fcc iridium was studied in SevenNet-l3i5 (machine-learned potential), where its V/N equals 15 A^3/atom. Measurements on Ir (Fm-3m) find a volume of 14.15 Å³/atom (diffraction).
A sheet of BiSbTe3 (two layers, parallel, Te over a deeper Te) was studied in PBE+D3(BJ) (remark: doubtful), where its electron affinity equals 4.3 eV.
Within rev-vdW-DF2, a two-dimensional (2D) nanosheet of zirconium disulphide (double layer, interlayer rotation 180°, S at the Zr top site) is found to have a computed band gap of 1.0 eV.
A two-dimensional (2D) nanosheet of BiGe2SbSe5 (parallel bilayer, Se-on-Sb stacking) was studied in r2SCAN+rVV10, where its bilayer E_bind per unit area equals 0.281 J m-2.
A sheet of Bi2S3 (two layers, turned 180°, S over S) was studied in r2SCAN+D3(BJ), where its electron affinity equals 5.2 eV.
Within PBE+D3, a two-dimensional (2D) nanosheet of Sb2SeTe2 (double layer, interlayer rotation 180°, Te at the Sb top site) (remark: doubtful) is found to have an electron affinity of 4.9 eV.
Within DFT-PBE, orthorhombic AgAuCuIn [Pmm2] (1:1 superlattice) is found to have a V/N of 18 A^3/atom.
A two-dimensional (2D) nanosheet of GeI2LaLu (parallel bilayer, I-on-Lu stacking) was studied in PBE+D3(BJ) (remark: doubtful), where its ionisation energy equals 4.3 eV.
A sheet of InGaSeTe (two layers, parallel, Se over a hollow) was studied in r2SCAN+rVV10 (remark: doubtful), where its electron affinity equals 3.6 eV.
Hf3Zr3C2N2 [Pm] (1 + 1 superlattice) was studied in DFT (r2SCAN) (remark: doubtful: it includes the strain energy of another functional's geometry), where its formation energy from the elements equals -1.2 eV/atom.
A sheet of WSTe (two layers, parallel, S over Te) was studied in r2SCAN+D3(BJ), where its a-axis lattice constant equals 3.346 Å, its ⟨dNN⟩ equals 2.522 Å, its thickness between the outermost atoms equals 10.60 Å and its spacing d between monolayer centers in the bilayer equals 7.233 Å.
A two-dimensional (2D) nanosheet of platinum disulphide (bilayer, parallel stacking, S over S) was studied in HSE06@PBE, where its computed band gap equals 2.1 eV.